First-principles data

Calculations on Ti2Co4CuNi [P4/mmm] (at 10 GPa) with r2SCAN (remark: doubtful) yield a density of states within about 0.4 eV of the Fermi level of 0.486 states/eV per atom, a spin polarisation near the Fermi level of -73.96 % and a largest spin moment on one atom of 1.081 μB.

Calculations on C3La2Mo2 [C2/m] (-1.5% biaxial strain in the (100) plane) with r2SCAN yield a longest distance from La to its first shell of neighbours of 2.736 Å and a strain normal to the (100) plane of 1.219 %.

Calculations on CuMnO2 [P-1] with vdW-DF2 yield a hole mass (harmonic mean over directions) of 1.789 m_e and a largest spin moment on one atom of 3.480 μB. When CuMnO2 (P-1) is measured, the ordered moment is 3.05 μB (triclinic, magnetically ordered, powder, for Mn, earlier neutron diffraction).

Calculations on GeSnO4 [C2] with GW (G0W0 from PBE) yield a computed band gap of 4.90 eV.

Calculations on BTa2 [I4/mcm] with LDA yield a density of states within about 0.2 eV of the Fermi level of 0.470 states/eV per atom.

With EAM (force field), we obtain for CoNi5PdPt [P4/mmm] (-0.5% uniaxial strain along [110]) a volume of 11.8 Å³ per atom.

Calculations on Al2Ti2W [P4/mbm] with r2SCAN yield a bulk modulus of 152 GPa.

With rMS-RPBEl, we obtain for SeTeZr [P-3m1] (remark: doubtful: it includes the strain energy of another functional's geometry) a formation energy of -1.11 eV per atom.

Calculations on Ga3Sc2 [Immm] with r2SCAN yield a density of states within about 0.2 eV of the Fermi level of 0.660 states/eV per atom.

With LDA, we obtain for CSe2 [Pbcn] a volume of 25.2 Å³ per atom.

With r2SCAN+D3(BJ), we obtain for C5H4N2O3Se2 [P-1] a volume of 11.6 Å³ per atom.

Calculations on AgCa2Cl6Li [R3] (at 2 GPa) with LDA yield a mean electron effective mass of 0.47 electron masses.